Within PBEsol, a (010) slab of TaAsO (P2₁/c) (8.4 Å slab) is found to have a surface formation energy of 1.0 J/m2.

An O-on-N substitution (site 3 of 3) in Al₂Ga₂N₃P (Pm) (1 in every 12 substituted) was studied in PBE+D3(BJ) (remark: doubtful), where its calculated maximum bandgap in the neighbourhood of the Fermi energy equals 0.623 eV.

SnHf₅C₆ (P6̄2m) was studied in PBEsol, where its volume per atom equals 15 Å³/atom.

Hf5ZrAl2N2 (Cm) was studied in r2SCAN (remark: doubtful: it includes the strain energy of another functional's geometry), where its E_f equals -1.1 eV per atom.

A neutral missing Sn atom in a sheet of SnSSe (36-atom simulation cell, biaxially strained in-plane by +2.4%, relative to the pure elements) was studied in PBEsol, where its defect formation enthalpy ΔH_f equals 4.7 eV.

A (100) slab of HfWO₄ (Pmmm) (7.6 Å slab) was studied in PET-OMAD-S (machine-learned potential), where its surface formation energy equals 1.6 J/m2.

Within PBE, a neutral missing Lu atom in Cu₅Lu (F4̄3m) (24 atoms/cell) is found to have a near-Fermi-level density of states (DOS, window half-width ≈ 0.4 eV) of 0.455 states/eV per atom.

Al₆PtCu (P4/mmm) was studied in EAM (force field), where its mixing energy relative to CuAl₃ and PtAl₃ in the Pm3̄m structure equals 2.976 meV per atom.

Within PET-MAD-S 1.6 (machine-learned potential), the (100) surface of Pb6S3Se2Te (C2/m) (6.4 Å film) is found to have a surface formation energy of 0.5 J/m2.

The (100) surface of RuCoSi2 (P21) (13.8 Å film) was studied in PBE, where its near-Fermi-level density of states (DOS, window half-width ≈ 0.2 eV) equals 0.502 states/eV per atom, its spin polarization around the Fermi energy equals -8.85 % and its highest spin magnetic moment among all atomic sites equals 0.660 Bohr magnetons.

A (001) slab of manganese selenide (MnSe) (Fm3̄m) (13.1 Å slab) was studied in MACE-MPA-0 (machine-learned potential) (remark: not the ground state), where its surface formation energy equals 0.2 J/m2.

Within r²SCAN+rVV10, a sheet of 6H-CdI2 (P-3m1) (4 layers) is found to have a valence band maximum below the vacuum level of 6.6 eV.

A neutral missing Zn atom in spinel zinc thioaluminate (28 atoms/cell) was studied in optB88-vdW (remark: doubtful: the moment doesn't fit the electron count, so bands are partly filled on this k-mesh), where its calculated maximum bandgap in the neighbourhood of the Fermi energy equals 2.414 eV and its calculated energy gap between occupied and unoccupied states equals 0.000 eV. As measured, undoped ZnAl2S4 (Fd-3m) has a band gap of 3.5 eV (single crystal, 300 K, optical absorption edge).

A C-on-N substitution (next to 1 Ge and 2 Si) in ordered Ge₁.₅Si₁.₅N₄ (P6̄) (1 in every 24 substituted) was studied in revPBE (remark: doubtful: it includes the strain energy of another functional's geometry), where its substitution energy equals 2.8 eV.

A (112̄0) slab of AgCo (R3̄m) (6.7 Å slab) was studied in PBEsol, where its mean nearest-neighbor separation equals 2.468 Å, its film thickness measured between the outermost atomic centers equals 5.590 Å and its shortest interatomic contact equals 2.245 Å.

Zn₄Cd₂S₃Te₂Se (Cm) was studied in MACE-MPA-0 (machine-learned potential), where its transverse elastic wave velocity in the polycrystal equals 1.935 km s⁻¹ and its elastic-constant Debye temperature T_D equals 218.4 K.

Within optB88-vdW, the (001) surface of WMo2 (Fmmm) (20.0 Å film) (remark: doubtful: it includes the strain energy of another functional's geometry) is found to have a surface formation energy of 2.9 J/m2.

The (101) surface of AlIn (P4/mmm) (7.7 Å film) was studied in PBE, where its mean nearest-neighbor separation equals 2.985 Å, its film thickness measured between the outermost atomic centers equals 5.368 Å and its shortest interatomic contact equals 2.891 Å.

Within HSE06, ordered Al₀.₂₅In₀.₇₅P (P4̄3m) (remark: doubtful: it includes the strain energy of another functional's geometry) is found to have a mixing energy relative to InP and AlP in the F4̄3m structure of 8.449 meV per atom.

Within PBEsol, a (112̄0) slab of ordered Hf₀.₅Zr₀.₅N (P6̄m2) (9.5 Å slab) is found to have a work function of 3.9 eV.

AlIn2Ga3Sb6 (P31m) was studied in PET-OMAD-S (machine-learned potential), where its Voigt–Reuss–Hill shear modulus equals 22.58 GPa, its VRH Young's modulus equals 58.02 GPa, its highest Gamma-point phonon wavenumber of the calculated cell equals 304.6 1/cm, its mixing energy relative to InGaSb₂ and AlGaSb₂ in the P3m1 structure equals -2.281 meV per atom, its Poisson's ratio (Hill) equals 0.285 and its Vickers hardness H_V from an empirical formula equals 3.409 GPa.

Within PBE, MnP-type palladium monosilicide is found to have a near-Fermi-level density of states (DOS, window half-width ≈ 0.4 eV) of 0.287 states/eV per atom.

A (010) slab of PdPtSi₂ (Pmn2₁) (5.5 Å slab) was studied in PET-OMAD-S (machine-learned potential), where its surface formation energy equals 1.7 J/m2.

Ba4ZrTiSn2O12 (I4/mmm) was studied in PBEsol, where its CBM effective mass equals 0.31 m₀.